DFT results

| compound | space group | system | method | result | measured |
|---|---|---|---|---|---|
| PdSe2Br6 | P-1 | - | HSEsol | ΔEf -0.28 eV/atom | - |
| EuSiN2 | P21/c | - | DFT (PBE) | average volume per atom 13.7 Å³/atom | - |
| TaO2Cl | Cmmm | - | r²SCAN+rVV10 | average volume per atom 19.8 Å³/atom | - |
| MgCaK2Sb2 | Ibam | - | DFT (PBE) | net magnetization 0.00 μB per atom | - |
| ZnCu4Ti | F-43m | - | r2SCAN meta-GGA | average volume per atom 12.8 Å³/atom | - |
| bismuth oxyselenide (Bi2O2Se) | P-3m1 | - | HSE06 hybrid DFT | calculated direct gap Eg^dir 2.60 eV | - |
| hexagonal CsMnF3 | P63/mmc | - | r²SCAN+U | maximum local magnetic moment 4.29 Bohr magnetons; μ_0M_s 0.00 T; lowest energy among non-FM spin configurations, referenced to FM -18 meV per magnetic atom | CsMnF3 (Pm-3m): ordered moment 4.77 μB (for Mn, 10 K, neutron powder diffraction) |
| CsCl-type HgMn | Pm-3m | - | r2SCAN meta-GGA | ΔEf 0.04 eV/atom | formation enthalpy -1 kcal/mol |
| PtPdK4Te4 | Pmmm | - | HSE06 hybrid DFT | calculated direct gap Eg^dir 1.83 eV | - |
| Ag3SiF7 | Cm | - | HSE06 hybrid DFT | calculated bandgap 3.41 eV | - |
| LaMo6Se6S2 | R-3 | - | DFT (PBE) | average volume per atom 20.8 Å³/atom | - |
| SrCrCl4 | I4/mcm | - | r²SCAN+U | ΔEf -2.07 eV/atom | - |
| RhNiCo6H2 | Fm-3m | double counting: fixed, kelvin: 600 | PBEsol+DMFT at 600 K with a fixed double counting | magnetic-ion contribution to the states at the poorer edge of the DMFT gap (0 if there is no gap or a wide band sets it) 0.0 % | - |
| K4SBr2 | R-3m | - | r²SCAN+rVV10 | average volume per atom 34.4 Å³/atom | - |
| TaKSe3 | P2_1 | - | r2SCAN meta-GGA | average volume per atom 28.5 Å³/atom | - |
| BiAcBa2O6 | Fm-3m | - | HSE06 hybrid DFT | average volume per atom 17.9 Å³/atom | - |